Simulation summary

1. SrPdSb (P6$_{3}$/mmc, #194): LDA (VWN) average DOS within approximately ±0.2 eV of the Fermi level 0.814 states/eV per atom
2. ordered MoSe$_{1.25}$Te$_{0.75}$ (P3m1, #156): r²SCAN+rVV10 V/N 22 Å³ per atom
3. Na$_{2}$YBiO$_{4}$ (P2/m, #10), 5 GPa: rev-vdW-DF2 V/N 14 Å³ per atom
4. WRuPtNi (Pmmm, #47): r2SCAN ρ$_{calc}$ 16.32 g/cm^3, average nearest-neighbor distance 2.628 Å, average distance from Ru to its 12 nearest neighbors 2.689 Å, average distance from Pt to its 12 nearest neighbors 2.689 Å
5. Sr$_{2}$Mg$_{3}$O$_{5}$ (Immm, #71): HISS frequency of the lowest Γ-point optical mode (negative values denote imaginary frequencies) -92.06 cm⁻¹
6. hexagonal BN, +4.5% [0001]/[1$\bar{1}$00] shear strain: rVV10 E$_{strain}$ 0.285 meV atom⁻¹, shear stress 0.217 GPa
7. MgZrIrAl (F$\bar{4}$3m, #216): PET-MAD-S 1.6 (machine-learned potential) aggregate compressional wave velocity V$_{P}$ 5.056 km/s, polycrystalline shear wave velocity 2.677 km/s, θ$_{D}$^el 348.0 K
8. Ta$_{2}$WSi$_{6}$ (C222, #21): PET-OMat-S (machine-learned potential) (remark: without LO-TO splitting) highest phonon wavenumber at q = 0 (without LO–TO splitting) 416 cm⁻¹
9. Mo$_{2}$Ru$_{4}$AgAl (R$\bar{3}$m, #166), under uniaxial strain of -3.6% in the [0001] direction: PBEsol V/N 14 Å³ per atom
10. MgZnGeSiP$_{4}$ (I$\bar{4}$, #82): PBEsol bulk modulus B 79 GPa
11. N3Cl (Cmc21): r²SCAN+D3(BJ) (remark: doubtful) lattice parameter a 5.565 Å, lattice parameter c 4.201 Å
12. BaYS2F (P4/mmm): rMGGAC direction-averaged hole mass m$_{h}$ (harmonic mean) 0.631 mₑ
13. Lu$_{2}$Ge$_{2}$O$_{7}$ (C2/m, #12): PBEsol bulk modulus B 137 GPa
14. AgCuAl$_{2}$O$_{4}$ (P$\bar{6}$m2, #187), +1% biaxial strain parallel to (0001): PET-OMAD-S (machine-learned potential) V/N 11 Å³ per atom
15. Y$_{2}$LuFeO (P4/mmm, #123), 15 GPa: r2SCAN lattice parameter a 4.535 Å, lattice parameter c 4.331 Å, ρ$_{calc}$ 7.915 g/cm^3, average nearest-neighbor distance 2.400 Å, average distance from the Fe site to its 12 nearest neighbors 3.159 Å
16. D022 VPt$_{3}$ (I4/mmm, #139), +1% biaxial strain parallel to (100): r2SCAN V/N 15 Å³ per atom; vs lab value: unstrained VPt3 (I4/mmm): volume 14.58 Å³/atom (diffraction)
17. ScZn$_{2}$ (Fd$\bar{3}$m, #227): PET-MAD-S 1.6 (machine-learned potential) bulk modulus B 75 GPa
18. Hg$_{2}$Tl$_{4}$Cl$_{3}$F (C222, #21): PBEsol average electronic part of the relative permittivity 4.963, n$_{∞}$ (orientational average) 2.228
19. 1T-TaS$_{2}$ (P$\bar{3}$m1, #164): rVV10 average DOS within approximately ±0.2 eV of the Fermi level 0.543 states/eV per atom, average band velocity magnitude at E$_{F}$ 4.954 10⁵ m/s
20. Gd3GaO (Pm-3m), -1.2% uniaxial strain along [001]: HSE06 (remark: not the ground state) net spin moment 4.5 Bohr magnetons per atom
21. Ti$_{3}$VC$_{2}$N$_{2}$ (P4mm, #99): HSE06 average DOS within approximately ±0.2 eV of the Fermi level 0.271 states/eV per atom
22. ordered Si$_{0.5}$Ge$_{0.5}$ (R3m, #160): MS1 V/N 21 Å³ per atom
23. SbInS$_{3}$ (R3c, #161): r2SCAN formation enthalpy -0.5 eV per atom
24. chromatite (CaCrO$_{4}$): HSE06 calculated minimum direct energy gap 3.554 eV
25. V$_{6}$AgNi (Pm$\bar{3}$, #200): PET-OMat-S (machine-learned potential) frequency of the lowest Γ-point optical mode (negative values denote imaginary frequencies) 125.8 cm⁻¹
26. CdB$_{2}$O$_{4}$ (Cccm, #66): r2SCAN ρ$_{calc}$ 5.009 g/cm^3, average nearest-neighbor distance 1.605 Å, lattice parameter a 4.035 Å, cell length b 8.060 Å, lattice parameter c 8.074 Å, average distance from the Cd site to its 8 nearest neighbors 2.433 Å
27. SrPtO$_{3}$ (Imma, #74), -1% biaxial strain parallel to (100): PBEsol V/N 12 Å³ per atom
28. rutile GeO$_{2}$ (P4$_{2}$/mnm, #136), under uniaxial strain of +1% in the [001] direction: GW (G₀W₀@HSE06) calculated band gap 4.6 eV; vs lab value: unstrained GeO2 (rutile, P42/mnm): band gap 4.68 eV (10 K, optical absorption)
29. Ge$_{3}$Ga$_{3}$Sb$_{3}$SeS$_{2}$ (P31m, #157), under uniaxial strain of -2% in the [11$\bar{2}$0] direction: HISS calculated band gap 0.9 eV
30. Rb3SeO4H (P-43m), on the lattice of Cs3SeO4H: r²SCAN+D4 (remark: without LO-TO splitting) highest phonon wavenumber at q = 0 (without LO–TO splitting) 825 cm⁻¹
31. Zr2CoSi2 (Immm), on the lattice of Zr2PdSi2: PBEsol (remark: without LO-TO splitting) highest phonon wavenumber at q = 0 (without LO–TO splitting) 353 cm⁻¹
32. V$_{2}$PdGa (P4/mmm, #123): PBEsol V/N 14 Å³ per atom